| formula | space group | case | method | remark | result | experiment |
|---|---|---|---|---|---|---|
| Ni$_{4}$Zr$_{2}$Si$_{4}$Ge | Ibam, No. 72 | - | DFT-PBE | - | maximum local spin moment 0.000 Bohr magnetons | - |
| AgNbS$_{3}$ | R3, No. 146 | R3 order with 50% unlike pairs | DFT-PBEsol | - | formation energy -0.59 eV per atom | - |
| Al5As4Sb | I-4m2 | +0.5% biaxial strain in the (001) plane | DFT-PBEsol | - | lattice parameter a 4.111 Å; c-axis length 28.68 Å; ρ 3.812 g/cm^3; mean nearest-neighbour distance 2.493 Å; distance from aluminum to the closest atom in its first coordination shell 2.478 Å; largest Al–ligand distance in the first coordination shell 2.619 Å | - |
| B2 CdAg | - | - | TPSS | - | cell volume per atom 18.7 Å³ per atom | volume 18.46 Å³/atom (diffraction) |
| CrGaS2Cl2 | - | sheet | DFT-PBEsol | - | mean nearest-neighbour distance 2.377 Å; vertical height h between the lowest and highest atoms 5.367 Å; lattice parameter a 3.417 Å; lattice constant b 4.784 Å; average Cl-site bond length (2 nearest neighbors) 2.373 Å | - |
| Mg7ZnO8 | P2/m | -1.5% biaxial strain in the (010) plane | DFT-PBE | - | largest O–ligand distance in the first coordination shell 2.154 Å; out-of-plane strain ε$_{⊥}$ for the (010) orientation 0.734 % | - |
| WMoS$_{2}$Se$_{2}$ | Pm, No. 6 | +3% biaxial strain in the (001) plane, other dimensions held | r²SCAN+D3(BJ) | - | theoretical bandgap 0.61 eV | WMoS2Se2 (alloy, P63/mmc): optical gap 1.74 eV (nanostructure, UV-Vis absorbance) |
| ScIrSi$_{3}$ | I4mm, No. 107 | +4.5% uniaxial strain along [110] | DFT-PBEsol | - | lattice parameter a 4.116 Å; c-axis length 9.658 Å; ρ 6.538 g/cm^3; mean nearest-neighbour distance 2.431 Å; distance from silicon to the closest atom in its first coordination shell 2.280 Å; largest Si–ligand distance in the first coordination shell 2.510 Å | - |
| IrNiCu2 | Pmm2 | - | DFT-PBEsol | doubtful: it includes the strain energy of another functional's geometry | formation energy 0.11 eV per atom | - |
| Sr$_{2}$PbHf$_{3}$O$_{9}$ | P4/mmm, No. 123 | +3.6% shear strain between [100] and [001] | DFT-PBE | - | theoretical bandgap 3.01 eV | - |
| MgZnAl$_{4}$O$_{8}$ | F$\bar{4}$3m, No. 216 | - | WC | - | electron band mass 0.35 m₀ | - |
| In$_{3}$GaP$_{4}$ | P$\bar{4}$3m, No. 215 | -3.6% uniaxial strain along [110] | DFT-PBEsol | - | ρ 4.741 g/cm^3; mean nearest-neighbour distance 2.425 Å; distance from phosphorus to the closest atom in its first coordination shell 2.362 Å; largest P–ligand distance in the first coordination shell 2.532 Å; average transverse strain 0.967 % | - |
| HfTiO4 | Pmmm | +1.5% uniaxial strain along [010] | PBE0 | - | theoretical E$_{g}$ (direct) 4.182 eV | - |
| Al$_{3}$BSb$_{2}$As$_{2}$ | Pmm2, No. 25 | - | DFT-PBEsol | - | formation energy 0.02 eV per atom | - |
| NaLiVO$_{2}$ | Cm, No. 8 | +1.5% uniaxial strain along [010] | DFT-PBE | - | density of states within about 0.4 eV of the Fermi energy 0.470 states/eV per atom; maximum local spin moment 1.796 Bohr magnetons; strain energy 1.376 meV atom⁻¹; axial stress under uniaxial loading (tensile positive) 2.437 GPa | - |
| NbMnN | I4$_{1}$md, No. 109 | - | WC | - | density of states within about 0.2 eV of the Fermi energy 0.576 states/eV per atom; maximum local spin moment 2.211 Bohr magnetons | - |
| In$_{2}$Ga$_{2}$SeTe$_{3}$ | Fmm2, No. 42 | at 3 GPa | DFT-PBE | - | largest Ga–ligand distance in the first coordination shell 2.669 Å; volumetric strain -10.25 % | - |
| GaAlAsSb | P3m1, No. 156 | - | SCAN | - | formation energy -0.25 eV per atom | - |
| LaAgSeTe | R3m | - | r²SCAN+D3(BJ) | doubtful: it includes the strain energy of another functional's geometry | formation energy -1.29 eV per atom | - |
| β-PbO$_{2}$ | P4$_{2}$/mnm, No. 136 | - | r²SCAN+D3(BJ) | - | bulk modulus B 145 GPa | bulk modulus 170 GPa |
| HfTi$_{3}$Si$_{4}$ | Pm, No. 6 | +1.5% biaxial strain in the (001) plane | DFT-PBE | - | density of states within about 0.2 eV of the Fermi energy 0.310 states/eV per atom; strain energy 5.562 meV atom⁻¹; mean biaxial stress (tension positive) 3.955 GPa | - |
| Al$_{2}$PAs | R3m, No. 160 | at 1.5 GPa | DFT-PBE | - | volumetric strain -1.913 % | - |
| PdAu | R-3m | +1% biaxial strain in the (0001) plane | EAM (force field) | - | cell volume per atom 16.0 Å³ per atom | - |
| InGa3N3Sb | P3m1 | -1.6% biaxial strain in the (0001) plane | rVV10 | - | out-of-plane strain ε$_{⊥}$ for the (0001) orientation 0.400 % | - |
| Cu$_{3}$PAs | Pmm2, No. 25 | - | DFT-PBE | - | bulk modulus B 84 GPa | - |
| Li4AgCuBi2 | R3m | - | PBEsol+D3(BJ) | doubtful: it includes the strain energy of another functional's geometry | formation energy -0.33 eV per atom | - |
| Bi2Pd | I4/mmm | +1.2% biaxial strain in the (001) plane | DFT (LDA) | - | density of states within about 0.2 eV of the Fermi energy 0.395 states/eV per atom; mean carrier speed at the Fermi energy 8.765 10⁵ m/s; strain energy 2.195 meV atom⁻¹; mean biaxial stress (tension positive) 1.378 GPa | - |
| Ir | P6$_{3}$/mmc, No. 194 | - | MACE-MPA-0 (machine-learned potential) | - | total energy with respect to the face-centered cubic phase 38.25 meV atom⁻¹ | - |
| FeS | P4/nmm, No. 129 | - | DFT (LDA) | - | theoretical bandgap 0.00 eV | FeS (hexagonal troilite, P-62c): band gap 0.04 eV |
| Na$_{2}$H$_{2}$SbI | Pm, No. 6 | - | DFT-PBEsol | - | cell volume per atom 22.4 Å³ per atom | - |
| CoCu | P$\bar{6}$m2, No. 187 | -2.4% biaxial strain in the (11-20) plane | DFT-PBEsol | - | theoretical bandgap 0.00 eV | - |
| delta-WN | P-6m2 | -0.75% biaxial strain in the (0001) plane | DFT (LDA) | - | density of states within about 0.2 eV of the Fermi energy 0.483 states/eV per atom; mean carrier speed at the Fermi energy 7.435 10⁵ m/s; strain energy 2.285 meV atom⁻¹; mean biaxial stress (tension positive) -5.037 GPa | - |